In2P2S2Te5Se (space group P1, triclinic) by DFT-r2SCAN -> unit cell dimension a 6.650 Å, lattice constant b 6.794 Å, ρ 4.531 g/cm³, mean nearest-neighbour distance 2.329 Å, minimum first-shell distance around S 2.049 Å, longest S bond length in the first coordination shell 2.051 Å
SnIn2S (space group I-42d, tetragonal), -0.75% biaxial strain parallel to (001) by DFT-PBEsol (remark: without LO-TO splitting) -> highest-frequency Γ mode without LO–TO splitting 229 1/cm
Ag2B2STe2Se (space group C2, monoclinic) by v2-sregTM -> CBM effective mass 0.26 mₑ
PtTa (space group Amm2, orthorhombic) by DFT-PBEsol -> calculated bandgap 0.0 eV; vs measured: PtTa (phase not stated): band gap = 0 eV (a metal, no gap)
Cr2Ba2OSe2F2 (space group I4/mmm, tetragonal) by DFT-PBEsol (remark: not the ground state) -> lowest optical phonon frequency at Γ (imaginary shown as negative) 73.93 1/cm
calcium pyrovanadate (Ca2V2O7) (space group C2/m, monoclinic) by r2SCAN+D3(BJ) -> lowest optical phonon frequency at Γ (imaginary shown as negative) 116.4 1/cm, orientationally averaged electronic relative permittivity ε_r,∞ 3.510, directionally averaged long-wavelength refractive index 1.874
Ti2HfC3 (space group P-3m1, trigonal), under an applied pressure of 15 GPa by PET-MAD-S 1.6 (machine-learned potential) -> volume 12 Å3/atom
Cs3RbBr4 (space group Cmmm), +2% uniaxial strain along [001] by DD-RSH-CAM -> calculated lowest direct band-gap energy E_dir 7.570 eV
CsCdP (space group P63/mmc) by DFT-PBEsol -> Debye temperature from elastic constants 211.9 K
wurtzite cadmium telluride, strained +3% in shear between [11-20] and [1-100] by DFT-HSE06 -> calculated lowest direct band-gap energy E_dir 1.478 eV, strain energy 1.382 meV atom⁻¹, τ_shear 0.421 GPa; vs measured: CdTe (P63mc): band gap = 1.47 eV (film, UV-Vis absorption)
PbCa3F8 (space group Pm-3m, cubic) by DFT-PBEsol -> total (electronic + ionic) dielectric constant 11
AlInZnSe3S (space group P1, triclinic) by PET-OMAD-S (machine-learned potential) -> formation energy from the elements -0.7 eV per atom
Mg2HgBeS4 (space group R3m, rhombohedral) by DFT-r2SCAN (remark: without LO-TO splitting) -> highest-frequency Γ mode without LO–TO splitting 598 1/cm
BiMgAg (space group F-43m, cubic), under an applied pressure of 3 GPa by DFT-HSE06 -> lowest optical phonon frequency at Γ (imaginary shown as negative) 128.1 1/cm
Cu3Ag5 (space group P4/mmm, tetragonal), +1.5% strain applied along the [110] axis by DFT-r2SCAN -> D(E) averaged from about 0.2 eV below to about 0.2 eV above E_F 0.269 states/eV per atom
Cu3Hg2 (space group C2/m, monoclinic) by MACE-MPA-0 (machine-learned potential) (remark: without LO-TO splitting) -> highest-frequency Γ mode without LO–TO splitting 175 1/cm
bismuth indate (BiInO3) (space group Pna2_1, orthorhombic), +2.4% biaxial strain parallel to (001) by DFT-r2SCAN (remark: doubtful: two programs disagree under PBEsol) -> longest In bond length in the first coordination shell 2.258 Å
BaSrPb2Br8 (space group P-1) by vdW-DF2 -> orientationally averaged effective hole mass (harmonic average) 1.321 mₑ, energy of mixing ΔE_mix (reference states: SrPbBr4 and BaPbBr4, both in space group C2/m) 1.581 meV atom⁻¹
Sr2Zn3O5 (space group Immm) by DFT-HSE06 -> calculated bandgap 2.0 eV
manganese thiogallate (MnGa2S4) (space group I-4, tetragonal), +1.5% biaxial strain parallel to (001) by DFT-HSE06 -> unit cell dimension a 5.594 Å, cell parameter along the c axis 10.10 Å, ρ 3.389 g/cm³, mean nearest-neighbour distance 2.311 Å, minimum first-shell distance around Ga 2.284 Å, longest Ga bond length in the first coordination shell 2.295 Å; vs measured: unstrained MnGa2S4 (I-4): a = 5.46 Å (single crystal, X-ray diffraction); unstrained MnGa2S4 (α, C2/c): density = 3.6 g/cm³ (X-ray density)
Cu2PtNiSr4P4 (space group Imm2, orthorhombic), +2% biaxial strain parallel to (001) by DFT-r2SCAN -> longest P bond length in the first coordination shell 2.425 Å, (001) out-of-plane strain -1.042 %
CdZrMg (space group P4/nmm, tetragonal) by AM05 -> D(E) averaged from about 0.2 eV below to about 0.2 eV above E_F 0.569 states/eV per atom
MgCd3 (space group I4/mmm) by DFT (LDA) -> c-axis resistivity–mean free path product 7.513 10⁻¹⁶ Ω m²
GaLa3Mg2 (space group Cmmm, orthorhombic) by DFT-r2SCAN -> volume 30 Å3/atom
V2TaCN2 (space group Cm, monoclinic) by DFT-HSE06 -> calculated bandgap 0.0 eV
V4GePN2 (space group P-6m2, hexagonal) by r2SCAN+rVV10 -> D(E) averaged from about 0.2 eV below to about 0.2 eV above E_F 0.660 states/eV per atom
In3AlNP3 (space group Cm) by GFN1-xTB (tight binding) -> volume 22 Å3/atom
Zn3CdSeTe3 (space group Pmm2, orthorhombic) by r2SCAN+rVV10 -> calculated bandgap 1.5 eV
Al3Pt4La (space group R-3m, rhombohedral) by PET-OMat-S (machine-learned potential) (remark: without LO-TO splitting) -> highest-frequency Γ mode without LO–TO splitting 337 1/cm
AgNCO (space group Cmcm, orthorhombic), +1% biaxial strain parallel to (100) by HSE06+D3 (remark: doubtful: it relaxed to a cell whose proportions differ from the given one's by over 8%) -> calculated bandgap 3.5 eV; vs measured: unstrained AgNCO (Cmcm): optical gap = 4.0 eV (optical)
In3Sc2LaTe6 (space group Cm, monoclinic) by PET-OMat-S (machine-learned potential) -> transverse sound velocity v_t of the polycrystalline aggregate 1.490 km s⁻¹, Debye temperature from elastic constants 153.5 K
Be6TeO5 (space group P31m, trigonal) by DFT (LDA) -> CBM effective mass 0.69 mₑ